Calculated properties

According to r²SCAN0, bridgmanite (MgSiO3) has a magnetic moment of 0.00 μ_B/atom. At the r²SCAN+U+rVV10 level, tetragonal Cu2CoBr4 (space group I-42m, #121) shows a theoretical density of 4.92 g cm⁻³ and an energy relative to competing phases of 34 meV per atom. At the HSE06 level, rhombohedral LuOI (space group R-3m, #166) shows a volume per atom of 24.2 Å³ per atom. Experiment gives LuOI (P4/nmm) a volume of 22.80 Å³/atom (293 K, diffraction). At the r2SCAN level, orthorhombic PaTiN3 (space group Pnma, #62) shows a magnetic moment of 0.00 μ_B/atom. According to r2SCAN, tetragonal TaFe3 (space group P4/mmm, #123) has a formation energy of 0.12 eV per atom. At the HSE06 level, tetragonal SrCuF4 (space group I4/mcm, #140) shows a theoretical band gap of 5.54 eV. According to r2SCAN, RbCuF4 (space group P4/nmm) has a magnetic moment of 0.00 μ_B/atom. At the PBE level, rhombohedral BaMo6Se6S2 (space group R-3, #148) shows a theoretical density of 6.26 g cm⁻³, an E_coh per atom of 4.91 eV per atom and an electronic density of states at the Fermi level N(E_F) of 0.71 per eV per atom. According to r2SCAN, tetragonal CsRbInGa2 (space group I4/mmm, #139) has an incompressibility of 18 GPa. At the rev-vdW-DF2 level, PNCl2 (space group Pna21) shows a theoretical band gap of 4.11 eV. At the r²SCAN+rVV10 level, tetragonal TlNbOBr4 (space group P4, #75) shows a theoretical density of 5.20 g cm⁻³, an energy relative to competing phases of 42 meV per atom and an E_coh per atom of 3.93 eV per atom. At the r2SCAN level, monoclinic Ni3Se2S4 (space group P2_1/c, #14) shows a theoretical density of 4.63 g cm⁻³, an energy relative to competing phases of 96 meV per atom and an E_coh per atom of 3.72 eV per atom. At the r²SCAN+rVV10 level, rhombohedral Li2Ca5 (space group R-3m, #166) shows a volume per atom of 37.6 Å³ per atom. According to constrained RPA (on PBEsol's bands without spin), orthorhombic NiIBr (space group Pnma, #62) has a Hubbard parameter U of the frontier d bands in the constrained random-phase approximation of 1.4 eV, a J_H (cRPA, frontier d bands) of 0.26 eV, a U/W (cRPA, frontier d bands) of 1.23 and a ratio of the intersite electron-transfer energy cost to the hopping-induced orbital broadening of 1.34. At the HSE06 level, trigonal Y2Mg3Sb4 (space group P-3m1, #164) shows a theoretical smallest valence-to-conduction band separation at the same k-point of 0.57 eV. According to r2SCAN, rhombohedral MgBe4SiP2 (space group R-3m, #166) has a theoretical band gap of 0.21 eV. According to r2SCAN, trigonal NbO2F (space group P3_121, #152) has an incompressibility of 112 GPa. When NbO2F (alloy, Pm-3m) is measured, the bulk modulus is 24.8 GPa (synchrotron X-ray diffraction in a diamond anvil cell). At the r²SCAN+U+rVV10 level, orthorhombic CoWI5 (space group Cmme, #67) shows a formation energy of -0.23 eV per atom. According to a test of r²SCAN's magnetic order (no splitting calculated), triclinic Sm3MnFe2O9 (space group P1, #1) has a mean AM spin splitting at the HSE06 level of 0.000 eV. According to r²SCAN+U, tetragonal K2MgFeF6 (space group P4/mmm, #123) has a volume per atom of 13.3 Å³ per atom. According to r2SCAN, tetragonal YNiB4 (space group I4/mmm, #139) has a formation energy of -0.63 eV per atom. According to PBE, tetragonal PbSe (space group I4/mcm, #140) has a formation energy of -0.36 eV per atom. As measured, PbSe (Fm-3m) has a formation enthalpy of -99.997 kJ/mol. According to r²SCAN+rVV10, monoclinic RbCuPdSe5 (space group P2_1/m, #11) has a formation energy of -0.50 eV per atom. According to r²SCAN+rVV10, monoclinic Sc2VTe4 (space group Cm, #8) has a formation energy of -1.20 eV per atom.